With DFT (PBEsol), we obtain for Y2NiRh (Pmmn) (superlattice with a 2 + 2 repeat) a mean atomic volume of 21.0 A^3/atom.
Calculations on Ti2CuAl2 (I4mm) with GAM yield a mean atomic volume of 15.1 A^3/atom.
Calculations on VFe2NiPt (P2/m) (superlattice with a 1 + 1 repeat) with MACE-MPA-0 (machine-learned potential) yield a mean atomic volume of 12.7 A^3/atom.
With MACE-MPA-0+D3(BJ) (machine-learned potential), we obtain for 3R-CuScO2 a mean atomic volume of 12.8 A^3/atom. In experiments on CuScO2 (R-3m), the volume is 12.75 Å³/atom (diffraction).
With r2SCAN meta-GGA, we obtain for PbTe (P63/mmc) a mean atomic volume of 35.4 A^3/atom. In the lab, PbTe (Fm-3m) shows a volume of 33.36 Å³/atom (120 K, diffraction).
With DFT-LDA, we obtain for Rb2MnBr4 (I4/mmm) (remark: not the ground state) a mean atomic volume of 31.1 A^3/atom.
Calculations on CaIrPtGe2 (P4/nmm) with HSE06 hybrid DFT yield a mean atomic volume of 18.2 A^3/atom.
With optB88-vdW, we obtain for Zn2VSe2S2 (C2) (superlattice with a 1 + 1 repeat) a mean atomic volume of 22.2 A^3/atom.
With r2SCAN meta-GGA, we obtain for PdAuIn3 (P2/c) (superlattice with a 2 + 2 repeat) a mean atomic volume of 21.2 A^3/atom.
Calculations on HfI2Cl (Ama2) with rev-vdW-DF2 yield a mean atomic volume of 34.1 A^3/atom.
With HSE06 hybrid DFT, we obtain for TiGeO4 (I41/amd) a mean atomic volume of 10.4 A^3/atom.
With r2SCAN meta-GGA, we obtain for Y2CrFeIn (Pmma) (2 + 2 superlattice) a mean atomic volume of 21.2 A^3/atom.
With WC, we obtain for SrAuSi (P-6m2) a mean atomic volume of 24.0 A^3/atom.
Calculations on Bi2TaVO8 (I-4m2) (superlattice with a 1 + 1 repeat) with DFT (PBEsol) yield a mean atomic volume of 14.9 A^3/atom.
With DFT-LDA, we obtain for MnNiSeS (Pmm2) (superlattice with a 1 + 1 repeat) a mean atomic volume of 16.1 A^3/atom.
With HSE06 hybrid DFT, we obtain for ordered Nb2Se1.5S1.5 (Pm) (superlattice with a 1 + 1 repeat) a mean atomic volume of 19.0 A^3/atom.